First-principles data

Experiment gives GaN (P63mc) at ambient pressure a volume of 11.52 Å³/atom (diffraction). When wurtzite GaN (space group No. 186) (at p = 8 GPa) is calculated with PET-OMAD-S (machine-learned potential), the average volume per atom is 11 Å³ per atom.
We ran PBEsol+U on Li<sub>8</sub>O<sub>6</sub>Zr (space group No. 148) (at p = 9 GPa) and found that its average volume per atom is 8 Å³ per atom.
When C<sub>2</sub>MnMo (space group No. 194) (at p = 3 GPa) is calculated with PET-OMat-S (machine-learned potential), the average volume per atom is 9 Å³ per atom.
When AlGaLu<sub>2</sub>O<sub>6</sub> (space group No. 8) is calculated with DFT (r2SCAN), the average volume per atom is 12 Å³ per atom.
When Pr2TiAlO6 (space group R-3) (+0.5% uniaxial strain along [0001]) is calculated with DFT-PBE, the average volume per atom is 12 Å³ per atom.
When GeSc<sub>2</sub>Te<sub>4</sub> (space group No. 119) (at p = 4 GPa) is calculated with DFT (LDA), the average volume per atom is 26 Å³ per atom.
In the lab, GaLaO3 (R-3c) shows a volume of 11.91 Å³/atom (diffraction). We ran DFT (LDA) on rhombohedral GaLaO<sub>3</sub> and found that its average volume per atom is 11 Å³ per atom.
When W3MoO12 (space group Pmm2) (-2.4% uniaxial strain along [010]) is calculated with PET-OMAD-S (machine-learned potential), the average volume per atom is 14 Å³ per atom.
When PtSe<sub>4</sub>Ti (space group No. 10) is calculated with PBE+D3(BJ), the average volume per atom is 21 Å³ per atom.
When SiSn (space group No. 119) is calculated with LAK, the average volume per atom is 22 Å³ per atom.
We ran DFT-PBEsol on HfNiSi<sub>4</sub> (space group No. 13) (at p = 3 GPa) and found that its average volume per atom is 14 Å³ per atom.
We ran DFT-PBEsol on CoNiGeSi (space group P21/m) (+2% biaxial strain in the (010) plane) and found that its average volume per atom is 12 Å³ per atom.
As measured, Fe3Ga (Pm-3m) has a volume of 12.45 Å³/atom (diffraction). When L12 Fe<sub>3</sub>Ga (in the ferromagnetic phase) is calculated with rSCAN, the average volume per atom is 12 Å³ per atom.
We ran DFT-PBE on CuK<sub>2</sub>Sb (space group No. 63) (under biaxial strain of +2% in the (001) plane) and found that its average volume per atom is 34 Å³ per atom.
In experiments on unstrained BaMgTe2O7 (Ama2), the volume is 14.04 Å³/atom (296 K, diffraction). When BaMgTe2O7 (space group Ama2) (+1.5% uniaxial strain along [100]) is calculated with PET-OMat-S (machine-learned potential), the average volume per atom is 15 Å³ per atom.
We ran r2SCAN+D3(BJ) on Al3P2As (space group P3m1) and found that its average volume per atom is 21 Å³ per atom.